Simulation summary

Within PET-MAD-S 1.6+D3(BJ) (machine-learned potential), Bi2Sb2Se3Te3 (space group Pm) is found to have a volume per atom of 31 Å³/atom. VTaO5 (space group I4mm) was studied in DFT-PBEsol, where its volume per atom equals 17 Å³/atom. Experiment gives VTaO5 (Pnma) a volume of 16.19 Å³/atom (diffraction).